CsLiNiF6 [P312]; PBEsol+U (remark: doubtful: differences from other cells or methods may come from unequal k-meshes, smearings or other settings); theoretical Eg^dir 2.523 eV
hexagonal La-Au compound LaAu5 [P6/mmm]; WC; average DOS within approximately ±0.2 eV of the Fermi level 0.538 states/eV per atom
cubic Fr2MoAgCl6 (francium molybdenum silver chloride) [Fm-3m]; optB88-vdW; maximum spin magnetic moment on a single atom 2.509 Bohr magnetons
CsLi2Au3Br6 [C2/m]; DFT (r2SCAN) (remark: doubtful); hole conductivity effective mass (directional harmonic mean) 2.007 m₀
cubic Li-Zr-Rh-Sn compound LiZrRhSn [F-43m]; DFT (LDA); K0 147 GPa
tetragonal Mg2CdZn2Se5 (magnesium cadmium zinc selenide) [I-4m2]; HISS; K0 58 GPa
orthorhombic SrPtO3 (strontium platinum oxide) [Cmcm]; WC; theoretical band gap Eg 0.9 eV
tetragonal Ga5P2Sb3 [I-4m2], in the unit cell of Al5P2Sb3; hybrid DFT (HSE06); theoretical band gap Eg 0.8 eV; vs observed: GaP0.40Sb0.60 (alloy, zinc blende, F-43m): band gap 1.04 eV (film, 300 K, spectroscopic ellipsometry)
Ti4In3 [P6/mmm]; hybrid DFT (HSE06); K0 108 GPa
NbV5 [Cmmm]; DFT-PBEsol; ρ(300 K) 34 uOhm cm
cubic Nb-V compound NbV2 [Fd-3m]; optB88-vdW; average DOS within approximately ±0.2 eV of the Fermi level 1.450 states/eV per atom; isotropic shear modulus μ (Hill approximation) 25.54 GPa; VRH Young's modulus 73.33 GPa; elastic tensor component C11 220.6 GPa; elastic tensor component C12 172.9 GPa; elastic tensor component C44 26.73 GPa
CsRbLi2ZrSe4 [P2]; r2SCAN+D3(BJ); volume per atom 30 A^3/atom
cubic Sc-Cd-Au compound ScCdAu4 [F-43m]; hybrid DFT (HSE06); volume per atom 19 A^3/atom
cubic Au-Ag-Cu-Zn compound AuAgCuZn [F-43m]; WC; volume per atom 15 A^3/atom
monoclinic Cd3Hg3Se2Te4 [Cm]; DFT (r2SCAN); volume per atom 33 A^3/atom
LaCuNiGe2 [I-4m2]; MVS; average DOS within approximately ±0.2 eV of the Fermi level 0.443 states/eV per atom
tetragonal NaInI4 (sodium indium iodide) [I-4]; r2SCAN+rVV10; formation enthalpy -1.1 eV/atom
tetragonal KGaPo2 [I4/mcm]; hybrid DFT (HSE06); lowest zone-centre optic mode frequency (negative when imaginary) 44.14 cm-1
orthorhombic Ce-Ru-Zn compound Ce2Ru2Zn [Immm]; MACE-MPA-0 (machine-learned potential); volume per atom 20 A^3/atom
trigonal TlSiTe3 [P-31m]; r2SCAN+rVV10; formation enthalpy -0.1 eV/atom
monoclinic Pt2P3N [P21]; MACE-MPA-0 (machine-learned potential); volume per atom 15 A^3/atom
rhombohedral NaInS2 (sodium indium sulfide) [R3m]; M06-SX; theoretical Eg^dir 3.131 eV
Cd6Se2TeS3 [P1]; GAM; volume per atom 30 A^3/atom
cubic Ba2ZrTiS6 (barium zirconium titanium sulfide) [Fm-3m]; DFT (LDA); formation enthalpy -1.9 eV/atom
Ga3AlN4 [P-43m], +2.4% biaxial strain in the (001) plane; DFT-PBEsol; volume per atom 11 A^3/atom
trigonal AlB2P3 [P3m1], external pressure of 12 GPa; DFT (r2SCAN); volume per atom 13 A^3/atom
tetragonal Al-Tl-Bi compound AlTlBi2 [I-42d]; rev-vdW-DF2 (remark: doubtful: it includes the strain energy of another functional's geometry); formation enthalpy 0.2 eV/atom
tetragonal BaAuSi2Ge [I4mm]; hybrid DFT (HSE06); K0 73 GPa
monoclinic Ta-W-Nb compound TaW2Nb [Pm]; DFT-PBEsol; lowest zone-centre optic mode frequency (negative when imaginary) 138.5 cm-1; electron-phonon coupling constant λ 0.316; electron MFP at 300 K 12.68 nm
tetragonal CaMo2O4 (calcium molybdenum oxide) [I41/amd], +3.6% [100] uniaxial strain; hybrid DFT (HSE06); lowest zone-centre optic mode frequency (negative when imaginary) -110.6 cm-1
orthorhombic WB2 (tungsten boride) [Cmmm]; hybrid DFT (HSE06); theoretical band gap Eg 0.0 eV; vs observed: WB2 (P63/mmc): band gap 0 eV (metallic, no gap)
monoclinic La4TeSe3At4 [Cm]; SCAN+rVV10; volume per atom 40 A^3/atom